First-principles data

Within PBE, a Fe substitutional on Ni (site 2 of 3) in Ni3Ag3Sn2 [P-4m2, No. 115] (Fe doping level: 16.7%) is found to have a lattice constant a of 4.286 angstrom, a length of lattice vector c of 6.990 angstrom, an average of the 8 shortest interatomic distances from the doping site of 2.711 angstrom and a relative change in volume per atom of 0.634 %.
Within PBEsol, a La substitutional on Ba (site 3 of 3) in Ba4Nb2O9 [P6_3/m, No. 176] (sublattice concentration 1/8) (remark: doubtful) is found to have a substitutional energy of -0.58 eV.
Within PBE+D3(BJ), In6Te2Se3S [Cm, No. 8] is found to have a mean interatomic distance between selenium and its 3 nearest neighbouring atoms of 2.725 angstrom and a mean interatomic distance between tellurium and its 3 nearest neighbouring atoms of 2.875 angstrom.
Pb4Te3Se [Pmmm, No. 47] was studied in PBEsol, where its cell volume per atom equals 32.2 Å^3/atom.
Within PBEsol, a neutral Al vacancy in PtInAl [I-4m2] (under +3.6% of biaxial strain in the (001) plane, 24-atom cell) is found to have a mean radial displacement of the defect's first coordination shell (positive outward) of -0.006 angstrom and a largest host-atom relaxation distance of 0.153 angstrom.
Within PBE, the M'-YTaO4 (010) surface [P2/c, No. 13] (thickness t = 10.8 Å) is found to have an ionization potential (IP) of 7.39 eV.
In2GaAlSbAs3 [Pmm2, No. 25] was studied in PET-OMat-S (machine-learned potential), where its K_0 equals 51 GPa.
Within SCAN, a Bi substitutional on Nb in NbO [Pm-3m, No. 221] (sublattice concentration 1/12) (remark: doubtful: it includes the strain energy of another functional's geometry) is found to have a substitutional energy of 4.61 eV.
A thin film exposing the (0001) face of Ru (with a thickness of about 11 Å) was studied in r2SCAN+rVV10, where its density of states within about 0.2 eV of the Fermi energy equals 1.123 states/eV per atom.
Within rSCAN, WRu3O8 [P2/m] is found to have a calculated bandgap of 0.00 eV.
As measured, ZrSe3 (P21/m) has a band gap of 1.1 eV (single crystal, 295 K, optical absorption). ZrSe3 [P21/m] was studied in r2SCAN+rVV10, where its calculated bandgap equals 0.59 eV.
Within PBE, the (110) surface of Ru2ZnSi [P4/mmm] (6.2 Å film) is found to have a workfunction of 4.79 eV.
the IrPtGe2 (100) surface [Pmn2_1, No. 31] (thickness t = 7.3 Å) was studied in LDA, where its surface energy equals 1.87 J m-2.
A neutral Zn vacancy in MgZnO2 [P3m1] (36-atom cell, from the pure elements) was studied in AM05 (remark: doubtful: it includes the strain energy of another functional's geometry), where its formation energy E_f equals 6.09 eV.
the HfTi2N3 (10-10) surface [P-3m1, No. 164] (thickness t = 8.0 Å) was studied in PBE, where its surface energy equals 2.50 J m-2.
Within SevenNet-0 (machine-learned potential), InGaAsN [Pmm2, No. 25] is found to have an enthalpy of mixing ΔH_mix from the P-4m2 end members InGaN2 and InGaAs2 of 234.9 meV/atom.
the W5Mo (010) surface [Cmmm, No. 65] (thickness t = 6.8 Å) was studied in PBE, where its calculated bandgap equals 0.00 eV.
A neutral Mo-on-Ta antisite (next to 6 N) in TaMoCN [P-6m2, No. 187] (32-atom supercell, referenced to the pure elements) was studied in PET-MAD-S 1.6 (machine-learned potential), where its formation energy E_f equals 1.27 eV.
HfNb3C4 [R-3m, No. 166] was studied in r2SCAN, where its lattice constant a equals 3.192 angstrom and its length of lattice vector c equals 31.31 angstrom.
Within PBEsol, WGeSi [I4mm, No. 107] is found to have a density of states within about 0.2 eV of the Fermi energy of 0.158 states/eV per atom, an average band velocity magnitude at E_F of 5.014 10⁵ m/s, a VRH shear modulus G of 167.4 GPa, an E_Hill of 397.7 GPa, an elastic stiffness constant C11 of 385.4 GPa and an elastic stiffness constant C12 of 137.1 GPa.
A Se substitutional on As (site 1 of 4) in In2AsSb [P4mm, No. 99] (sublattice concentration 1/8) was studied in PET-MAD-S 1.6 (machine-learned potential), where its substitutional energy equals -0.43 eV.
Within PET-OMat-S (machine-learned potential), MnCo2Pd3Ni6 [Pm, No. 6] is found to have a K_0 of 169 GPa.
In2Ga3AlAs6 [Cm, No. 8] was studied in r2SCAN, where its enthalpy of formation equals -0.44 eV atom⁻¹.
A 2D sheet of HfSSe [P3m1, No. 156] (thickness of 2 layers) was studied in r2SCAN, where its calculated bandgap equals 0.95 eV.